Computed values

Calculations on Sn$_2$In$_3$ (Fmmm) (+2.4% biaxial strain in the (001) plane, other dimensions held) with LDA yield an electronic density of states near the Fermi level (within about 0.2 eV) of 0.515 states/eV per atom and a mean in-plane normal stress in the tension-positive convention of 2.227 GPa.
Calculations on CdSnSTe (R3m) with PET-OMat-S (machine-learned potential) (remark: without LO-TO splitting) yield a highest-frequency Γ mode without LO–TO splitting of 215 cm⁻¹.
Calculations on Pd2In2Bi (P3m1) (on the lattice of Ni2In2Bi) with PBE yield an electronic density of states near the Fermi level (within about 0.2 eV) of 0.422 states/eV per atom.
With PBEsol, we obtain for Co$_3$PtSi$_4$ (P4mm) (remark: doubtful: it includes the strain energy of another functional's geometry) a formation energy per atom of -0.48 eV per atom.
Calculations on Nb$_3$PbBa$_2$O$_9$ (P4/mmm) with SevenNet-0 (machine-learned potential) yield an isotropic shear modulus μ (Hill approximation) of 65.03 GPa, a Hill-averaged Young's modulus of 172.3 GPa, an elastic stiffness constant C$_{11}$ of 291.7 GPa, an elastic stiffness constant C$_{12}$ of 102.2 GPa, an elastic stiffness constant C$_{13}$ of 100.6 GPa and an elastic stiffness constant C$_{33}$ of 288.1 GPa.
With PBE+D3(BJ), we obtain for AlB$_7$N$_8$ (Imm2) (at 4 GPa) an a of 2.567 Å, a unit cell dimension b of 23.90 Å, a cell parameter along the c axis of 4.517 Å, a theoretical density of 2.573 g cm⁻³, an average nearest-neighbor distance of 1.472 Å and a shortest Al nearest-neighbour distance of 1.610 Å.
Calculations on SnSi$_2$Ge$_3$ (Imm2) with GFN1-xTB (tight binding) yield an isotropic shear modulus μ (Hill approximation) of 33.68 GPa, a Hill-averaged Young's modulus of 87.85 GPa, a VRH Poisson's ratio of 0.304, an empirical Vickers hardness estimate of 5.085 GPa, an aggregate compressional wave velocity V$_P$ of 5.187 km s⁻¹ and a transverse elastic wave velocity in the polycrystal of 2.751 km s⁻¹.
Calculations on Au$_2$O$_3$ (Fdd2) with PBE0@PBE yield a calculated energy band gap of 3.10 eV.
With B3LYP, we obtain for Ba2ZrTiO6 (P4/mmm) a calculated energy band gap of 3.63 eV. When Ba2ZrTiO6 (alloy, Pm-3m) is measured, the band gap is 3.3 eV (diffuse reflectance).
Calculations on rock-salt AgCl (Fm-3m) with PBEsol yield an atomic volume of 20.0 A^3/atom. In experiments on AgCl (Fm-3m), the volume is 21.33 Å³/atom (diffraction).
With PET-OMat-S (machine-learned potential), we obtain for Ni$_6$ZrGe$_3$Si$_3$ (P-6m2) a lowest ω$_{opt}$(Γ) (< 0 if imaginary) of -87.88 cm⁻¹.
Calculations on Ni$_{17}$Nd$_2$C$_3$ (R-3m) with PBE yield an a of 8.659 Å and a cell parameter along the c axis of 12.20 Å.
With PBE, we obtain for ScAlO3 (Cm) a m$_h$* (harmonic average over directions) of 3.238 m₀.
With PET-MAD-S 1.6 (machine-learned potential), we obtain for WN (P6$_3$mc) an atomic volume of 11.9 A^3/atom. In experiments on WN (P-6m2), the volume is 10.23 Å³/atom (diffraction).
With PBEsol, we obtain for Si$_4$C (Imma) an atomic volume of 16.3 A^3/atom.
With SevenNet-l3i5 (machine-learned potential), we obtain for GeMoCSn (P3m1) a lowest ω$_{opt}$(Γ) (< 0 if imaginary) of 32.90 cm⁻¹.